[MACE-MPA-0 (machine-learned potential)] CrMoN₂ (P3̄m1, no. 164), (0001) biaxial strain, ε = +1%: volume = 9 Å³/atom
[DFT (PBE)] NaSbN2 (R-3m): volume = 13 Å³/atom
[DFT (r2SCAN)] TaNb₂N₃ (Pmn2₁, no. 31), (001) biaxial strain, ε = -0.8%: volume = 11 Å³/atom
[CHGNet 0.3.0 (machine-learned potential)] Sr₂HfZrO₆ (I4/m, no. 87): volume = 14 Å³/atom
[DFT (PBEsol)] In₈Sb₇As (Fmm2, no. 42): volume = 34 Å³/atom
[DFT (PBEsol)] LiPt (P2₁3, no. 198): volume = 13 Å³/atom; vs lab value: LiPt (P-6m2): volume 13.62 Å³/atom (diffraction)
[DFT (PBEsol)] zinc-blende titanium monocarbide: volume = 13 Å³/atom; vs lab value: TiC (Fm-3m): volume 10.13 Å³/atom (diffraction)
[SevenNet-0 (machine-learned potential)] In4PAsSb2 (C2): volume = 32 Å³/atom
[revPBE] CdZnTe2 (P3m1): volume = 34 Å³/atom
[TPSS] NiSi (nickel monosilicide) (Pmmn, no. 59): volume = 11 Å³/atom; vs lab value: NiSi (Pnma): volume 12.10 Å³/atom (diffraction)
[DFT (PBE)] In₃P₂As (C222, no. 21): volume = 27 Å³/atom
[rev-vdW-DF2] MoSeTe (C2/m, no. 12): volume = 23 Å³/atom
[BLYP] cubic sodium molybdate, (001) biaxial strain, ε = +2%: volume = 15 Å³/atom; vs lab value: unstrained Na2MoO4 (Fd-3m): volume 13.50 Å³/atom (298 K, diffraction)
[PET-MAD-S 1.6 (machine-learned potential)] ZrMo₃N₄ (P2/m, no. 10): volume = 11 Å³/atom
[PBE+D3(BJ)] cinnabar-phase cadmium telluride, (0001) biaxial strain, ε = -0.75%: volume = 30 Å³/atom; vs lab value: unstrained CdTe (F-43m): volume 34.01 Å³/atom (diffraction)
[PET-OMat-S (machine-learned potential)] Re2MoO9 (I4/mmm), I4/mmm order with 67% unlike pairs: volume = 14 Å³/atom
[PET-MAD-S 1.6 (machine-learned potential)] Ti₅W₃C₄ (R3m, no. 160), (0001) biaxial strain, ε = +1%: volume = 13 Å³/atom
[MACE-MPA-0 (machine-learned potential)] Ba₆VSiO₁₀ (I4̄2m, no. 121): volume = 18 Å³/atom
[DFT-LDA] AlAgCu₂ (P3̄m1, no. 164): volume = 13 Å³/atom
[PBE+D3(BJ)] In₃GaP₄ (P4̄3m, no. 215): volume = 24 Å³/atom
[SevenNet-l3i5 (machine-learned potential)] orthorhombic magnesium silicon nitride, [100] axis strained uniaxially by +2%: volume = 11 Å³/atom
[DFT (r2SCAN)] HfTaNb₂N₄ (P2/m, no. 10), under 7.5 GPa: volume = 11 Å³/atom
[DFT (PBEsol)] Cu (Fm-3m), at 12 GPa: volume = 11 Å³/atom; vs lab value: Cu (Fm-3m) at ambient pressure: volume 11.81 Å³/atom (diffraction)
[DFT (PBEsol)] Li2BiSbO6 (R3), -0.8% biaxial strain in the (0001) plane: volume = 12 Å³/atom